Calculated properties

## KRb2Cu3P2 in R-3m
HSE06 results
lattice constant a: 5.986 Å
lattice constant c: 20.07 Å
density: 3.701 g/cm³
mean distance to the nearest neighbour: 2.725 Å
mean distance from P to its 3 nearest neighbours: 2.249 Å

## SiSe in P-1
rVV10 results
lattice constant a: 4.009 Å
lattice constant b: 4.746 Å
lattice constant c: 6.582 Å
density: 3.372 g/cm³
mean distance to the nearest neighbour: 2.343 Å
mean distance from Si to its 4 nearest neighbours: 2.366 Å

## Sc2InAlN4 in P2/m, +1.2% uniaxial strain along [100]
r2SCAN results
lattice constant a: 5.447 Å
lattice constant b: 3.157 Å
lattice constant c: 5.495 Å
density: 5.383 g/cm³
mean distance to the nearest neighbour: 2.197 Å
shortest distance from In to its first shell of neighbours: 2.256 Å

## GaBNAs in P-6m2
r²SCAN+D3(BJ) results
lattice constant a: 3.276 Å
lattice constant c: 6.909 Å
density: 4.383 g/cm³
mean distance to the nearest neighbour: 1.891 Å
shortest distance from B to its first shell of neighbours: 1.891 Å
longest distance from B to its first shell of neighbours: 1.891 Å

## B5P3Sb2 in R3m, +2% biaxial strain in the (0001) plane
r2SCAN results
lattice constant a: 3.491 Å
lattice constant c: 41.79 Å
density: 4.412 g/cm³
mean distance to the nearest neighbour: 2.037 Å
shortest distance from Sb to its first shell of neighbours: 2.180 Å
longest distance from Sb to its first shell of neighbours: 2.292 Å

## Ta2MoAlN2 in P4/nmm
PBEsol results
lattice constant a: 3.055 Å
lattice constant c: 15.52 Å
density: 11.75 g/cm³
mean distance to the nearest neighbour: 2.190 Å

## Ba3HfSn2O9 in P-3m1
r2SCAN results
lattice constant a: 5.862 Å
lattice constant c: 7.181 Å
density: 7.551 g/cm³
mean distance to the nearest neighbour: 2.239 Å
mean distance from Sn to its 6 nearest neighbours: 2.070 Å

## MoPtNi2 in I4/mmm
r2SCAN results
lattice constant a: 3.743 Å
lattice constant c: 7.344 Å
density: 13.18 g/cm³
mean distance to the nearest neighbour: 2.622 Å

## TaOsRh2 in C2/m
r2SCAN results
lattice constant a: 5.458 Å
lattice constant b: 5.457 Å
lattice constant c: 3.914 Å
density: 16.44 g/cm³
mean distance to the nearest neighbour: 2.729 Å
mean distance from Ta to its 12 nearest neighbours: 2.742 Å

## AgSnBr3 in P1
PBEsol results
lattice constant a: 4.315 Å
lattice constant b: 6.018 Å
lattice constant c: 6.935 Å
density: 4.569 g/cm³
mean distance to the nearest neighbour: 2.689 Å
mean distance from Sn to its 6 nearest neighbours: 2.993 Å

## KAuCl2 in C2/m
PBEsol results
lattice constant a: 8.666 Å
lattice constant b: 4.913 Å
lattice constant c: 7.537 Å
density: 3.390 g/cm³
mean distance to the nearest neighbour: 2.473 Å
mean distance from Au to its 2 nearest neighbours: 2.253 Å

## K2Pt3Se4 in Fmmm
HSE06 results
lattice constant a: 6.550 Å
lattice constant b: 11.32 Å
lattice constant c: 13.12 Å
density: 6.683 g/cm³
mean distance to the nearest neighbour: 2.720 Å
mean distance from K to its 15 nearest neighbours: 3.759 Å

## h-W2N3
rVV10 results
lattice constant a: 2.934 Å
lattice constant c: 15.49 Å
density: 11.78 g/cm³
mean distance to the nearest neighbour: 2.073 Å
observed: a = 2.89, c = 15.286 Å

## Cu2Al2S3Te in C2, +1.5% equibiaxial strain in (100)
r2SCAN results
lattice constant a: 11.94 Å
lattice constant b: 5.559 Å
lattice constant c: 5.569 Å
density: 4.078 g/cm³
mean distance to the nearest neighbour: 2.329 Å
shortest distance from S to its first shell of neighbours: 2.281 Å

## Zr4TiZn in P4/mmm
r2SCAN results
lattice constant a: 3.141 Å
lattice constant c: 12.60 Å
density: 6.385 g/cm³
mean distance to the nearest neighbour: 2.982 Å

## Mg2Sn2Se3Te in Cm
r2SCAN results
lattice constant a: 13.72 Å
lattice constant b: 4.138 Å
lattice constant c: 7.388 Å
density: 5.227 g/cm³
mean distance to the nearest neighbour: 2.799 Å
β of the conventional cell: 99.88 °